As measured, unstrained MgTe (β, wurtzite, P63mc) has a band gap of 3.49 eV (direct). We ran DFT-PBE on wurtzite MgTe ((112̄0)-plane biaxial strain: +2.4%) and found that its theoretical direct gap E_g,dir is 2.087 eV.

Experiment gives InN (F-43m) a band gap of 0.61 eV (zincblende, direct). When cubic InN is calculated with DFT-HSE06, the theoretical direct gap E_g,dir is 0.366 eV.

In the lab, NaNbO3 (Pbcm) shows a smallest direct gap of 4.45 eV (295 K, spectroscopic ellipsometry). We ran DFT-HSE06 on NaNbO₃ in R3c and found that its theoretical direct gap E_g,dir is 4.312 eV.

When Ga₂Al₂P₃As in Amm2 is calculated with DFT-PBE, the theoretical direct gap E_g,dir is 1.403 eV.

When Tl₂MgZnH₆ in Fm3̄m ((110)-plane biaxial strain: +0.8%) is calculated with HSEsol (remark: doubtful: the step to a band edge, which was taken from another method's bands, may not hold here), the theoretical direct gap E_g,dir is 1.566 eV.

We ran DFT-PBEsol on Al₃BN₄ in P4̄3m and found that its theoretical direct gap E_g,dir is 3.236 eV.

When Sr₃O₂Te in P3̄m1 is calculated with GW (G0W0@LDA), the theoretical direct gap E_g,dir is 0.982 eV.

We ran HSEsol on YAlN2 in P3m1 and found that its theoretical direct gap E_g,dir is 3.581 eV.

When Na2TaNbO6 in R-3 is calculated with HSE06@PBE, the theoretical direct gap E_g,dir is 4.119 eV.

We ran DFT-PBE on LiBiO₂ in P4mm (+4.5% biaxial strain in (100), no Poisson relaxation) and found that its theoretical direct gap E_g,dir is 1.533 eV.

When Na₃HF₂ in C2/m (uniaxial strain ∥ [100]: -0.8%) is calculated with DFT-PBE, the theoretical direct gap E_g,dir is 4.289 eV.

Experiment gives unstrained ZnS (sphalerite, F-43m) a band gap of 3.54 eV (298 K). We ran GW (G0W0@PBEsol) on zinc blende ZnS in F4̄3m ((001)-plane biaxial strain: +1%) and found that its theoretical direct gap E_g,dir is 3.243 eV.

We ran GW (G0W0@PBE) on dolomite-type CaB₂SnO₆ and found that its theoretical direct gap E_g,dir is 6.642 eV.

When ordered Ga₀.₅Al₀.₅N in P3m1 (+1.5% strain along [11̄00], no Poisson relaxation) is calculated with DFT-PBE, the theoretical direct gap E_g,dir is 2.765 eV.

We ran DFT-r2SCAN on In4AlNP4 in R3m (on the lattice of Ga4AlNP4) (remark: doubtful: the gap is so narrow that the bands may be crossed or inverted) and found that its theoretical direct gap E_g,dir is 0.118 eV.

When CaSnZr₂O₆ in P4/mmm (at 4 gigapascals) is calculated with PBE0@PBE, the theoretical direct gap E_g,dir is 4.789 eV.

When Sr2ZrTiO6 in Pmm2 is calculated with PBE+U, the theoretical direct gap E_g,dir is 3.094 eV.

We ran GLLB-SC on ordered Zr₀.₂₅Ti₀.₇₅O₂ in I4̄2m and found that its theoretical direct gap E_g,dir is 4.655 eV.

In experiments on LaScO3 (Pnma) at ambient pressure, the band gap is 6.0 eV (onset of optical conductivity). We ran GW (G0W0@PBE) on LaScO₃ in P3m1 (at 12 gigapascals) (remark: doubtful: the step to a band edge, which was taken from another method's bands, may not hold here) and found that its theoretical direct gap E_g,dir is 5.767 eV.

Measurements on GaAlO3 (alloy, R-3c) find a band gap of 6.45 eV (film, XPS energy-loss onset). We ran DFT-PBEsol on GaAlO₃ in Cm (at 1.5 gigapascals) and found that its theoretical direct gap E_g,dir is 3.366 eV.

We ran HSE06@PBE on AlGaB₄N₆ in Pm ((001)-plane biaxial strain: -1%) and found that its theoretical direct gap E_g,dir is 4.148 eV.

We ran PBE0 on Pb₃SnTi₂O₉ in Cm (+1% strain along [010], no Poisson relaxation) and found that its theoretical direct gap E_g,dir is 4.608 eV.

We ran DFT-PBEsol on Pb2HfTiO6 in I4mm (-2% biaxial strain in the (100) plane) and found that its theoretical direct gap E_g,dir is 2.259 eV.

In experiments on Ga2AlN3 (alloy, P63mc), the band gap is 4.09 eV (film, photoluminescence peak). When Ga2AlN3 in P3m1 (+4.5% biaxial strain in the (0001) plane) is calculated with DFT-PBE, the theoretical direct gap E_g,dir is 1.667 eV.

We ran DFT-PBEsol on Pb₂ZrSnO₆ in P4mm (uniaxial strain ∥ [001]: -2.4%) and found that its theoretical direct gap E_g,dir is 2.421 eV.

We ran PBE+D3(BJ) on ordered GaSe₀.₅S₀.₅ in P6̄m2 (uniaxial strain ∥ [11̄00]: -1%) and found that its theoretical direct gap E_g,dir is 1.130 eV.

When an isolated sheet of As₄P₃I₃ (isotropic in-plane strain of +4%) is calculated with HSE06@PBE, the theoretical direct gap E_g,dir is 0.414 eV.

When ScGaAlN₃ in P3m1 is calculated with DFT-HSE06, the theoretical direct gap E_g,dir is 3.302 eV.

When SrPbTi₂O₆ in P4/mmm ((001)-plane biaxial strain: -1%) is calculated with DFT (LDA), the theoretical direct gap E_g,dir is 1.946 eV.

We ran PBE0+D3(BJ) on TaVO₅ in Pmn2₁ ((010)-plane biaxial strain: -0.8%) and found that its theoretical direct gap E_g,dir is 4.213 eV.

We ran PBE+D3(BJ) on B₄N₃As in P6̄m2 and found that its theoretical direct gap E_g,dir is 0.397 eV.

We ran DFT (LDA) on ordered Sn₀.₅Si₀.₅O₂ in Pc ((001)-plane biaxial strain: -1%) and found that its theoretical direct gap E_g,dir is 2.730 eV.